Simulation summary

Task: estimate the r²SCAN+U result for WOCl2 (C2/c).
Answer: mean atomic volume 24.4 A^3/atom

Q: What does DFT-PBE give for CaLi2 (P6/mmm, #191)?
A: The ΔH_f is 0.05 eV per atom.
Experiment gives CaLi2 (P63/mmc) a formation enthalpy of -8.099 kJ/mol (solution calorimetry in liquid Al).

Q: What does DFT-r2SCAN give for CsUOCl4 (P4/m)?
A: The mean atomic volume is 32.5 A^3/atom.

Task: estimate the r²SCAN+rVV10 result for RhScSe (F-43m, #216).
Answer: mean atomic volume 18.3 A^3/atom